Calculated properties

Calculations on HfNb3Si2C6 in P3m1 with PBEsol+SOC yield a density of states within about 0.4 eV of the Fermi level of 0.409 states/eV per atom.
With MS-PBEl, we obtain for Li3BrI2 in Imm2 a volume of 31.3 Å³/atom.
With MS0, we obtain for BiTaTe4 in C2/m, #12 a density of states within about 0.2 eV of the Fermi level of 0.316 states/eV per atom.
With DFT-HSE06, we obtain for Ca4P2ClI in R-3m, #166 a density of 2.867 g/cm³, a mean distance to the nearest neighbour of 2.941 Å, a lattice constant a of 4.253 Å, a lattice constant c of 42.66 Å and a mean distance from the P site to its 6 nearest neighbours of 2.836 Å.
With SCAN+rVV10, we obtain for CuFeSb in P4/nmm (remark: doubtful: it includes the strain energy of another functional's geometry) a formation energy of -0.01 eV/atom.
Calculations on Al4GeO4 in Cmc21, #36 with SevenNet-l3i5 (machine-learned potential) yield a volume of 16.1 Å³/atom.
Calculations on Mn3Si in Pm-3m, #221 with DFT-r2SCAN yield an elastic constant C12 of 24.16 GPa, an elastic constant C44 of 132.3 GPa, a largest spin moment on one atom of 2.942 μB, a Poisson's ratio (Hill average) of -0.002, a longitudinal speed of sound in a polycrystal of 5.469 km/s and a transverse speed of sound in a polycrystal of 3.871 km/s. In the lab, Mn3Si (DO3, Fm-3m) shows an ordered moment of 1.72 μB (for Mn, B site).
With r2SCAN+D3(BJ), we obtain for SbS in P-3m1, #164 a lattice constant a of 3.953 Å, a lattice constant c of 22.71 Å, a density of 4.987 g/cm³ and a mean distance to the nearest neighbour of 2.734 Å.
With DFT-PBEsol, we obtain for MnSn2 in I4/mcm, #140 (+1.6% uniaxial strain along [001]) a volume of 18.9 Å³/atom. Experimentally, unstrained MnSn2 (I4/mcm) has a volume of 20.13 Å³/atom (diffraction).
Calculations on CH3F2NOS in P-1, #2 (-1% biaxial strain in the (100) plane) with HSE06+D3 yield a computed smallest direct gap of 7.058 eV, an energy relative to the unstrained cell of 0.214 meV/atom and a mean in-plane stress, positive in tension of -0.092 GPa.
With DFT-HSE06, we obtain for BiGa2AlN4 in C2, #5 a lattice constant a of 6.713 Å, a lattice constant b of 9.253 Å, a lattice constant c of 4.746 Å, a density of 6.875 g/cm³ and a mean distance to the nearest neighbour of 1.989 Å.
With MACE-MPA-0 (machine-learned potential), we obtain for MnCoPd2Ni8 in I4mm a volume of 11.9 Å³/atom.
With MS-PBEl, we obtain for BaSrHg2P2 in P-3m1, #164 a formation energy of -0.59 eV/atom.
With vdW-DF3-opt1, we obtain for V2AuAl in I4/mmm, #139 a volume of 14.2 Å³/atom.
Calculations on SnGeSSe in P21/m, #11 (-2% biaxial strain in the (001) plane) with SCAN yield a computed band gap of 0.51 eV.
With DFT (LDA), we obtain for BaCuSeF in P4/nmm, #129 an electron effective mass of 0.41 m_e.
Calculations on Mg3Hg2S5 in I-4m2, #119 (on the lattice of Mg3Hg2Se5) with DFT-PBEsol yield a bulk modulus of 30 GPa.
Calculations on C10H6Se2 in P-1, #2 (at 0.5 GPa) with r2SCAN+rVV10 yield an electron effective mass of 1.26 m_e.
With PET-MAD-S 1.6 (machine-learned potential), we obtain for Cs2I3BrF2 in I4mm, #107 a formation energy of -1.62 eV/atom.
With DFT-PBEsol, we obtain for BaMgAg2Nb2O8 in P-3, #147 a bulk modulus of 91 GPa.
With DFT (LDA), we obtain for MnTeS2 in R-3m, #166 (-1% biaxial strain in the (0001) plane) an energy relative to the unstrained cell of 1.980 meV/atom and a mean in-plane stress, positive in tension of -1.804 GPa.
With PET-OMat-S (machine-learned potential), we obtain for Mo8Co in I4/mmm, #139 a formation energy of 0.10 eV/atom.
Calculations on Zn6S5Te in R3, #146 with PET-OMat-S (machine-learned potential) yield a formation energy of -0.73 eV/atom.
With PET-OMat-S (machine-learned potential), we obtain for MgSn2HgSe4 in P2/m, #10 a volume of 25.4 Å³/atom.
With DFT-HSE06, we obtain for InGe2Te3 in Immm, #71 a computed band gap of 0.00 eV.
Calculations on ZrTaAg8 in C2/m with MS-B86bl yield a computed band gap of 0.00 eV.
With DFT-PBEsol, we obtain for a sheet of Sn4Se3Te (on the lattice of Ge4Se3Te) (remark: doubtful: the gap is so narrow that the bands may be inverted) a hole mass (harmonic mean over directions) of 0.104 m_e.
With DFT-HSE06, we obtain for Hg2MgSeTe2 in P3m1, #156 (remark: doubtful: it includes the strain energy of another functional's geometry) a formation energy of -0.59 eV/atom.
With DFT-HSE06, we obtain for RbKCu4Cl4I2 in Pm, #6 (+1.5% biaxial strain in the (100) plane) an electron effective mass of 0.37 m_e.
With v2-sregTM, we obtain for TaCo3 in R-3m a density of states within about 0.4 eV of the Fermi level of 0.933 states/eV per atom.
Calculations on CuRh5Al9 in R3, #146 (at 9 GPa) with LAK yield a density of states within about 0.4 eV of the Fermi level of 0.393 states/eV per atom.
Calculations on CaRu2BGe2 in P4/mmm, #123 with PET-OMAD-S (machine-learned potential) yield a volume of 15.5 Å³/atom.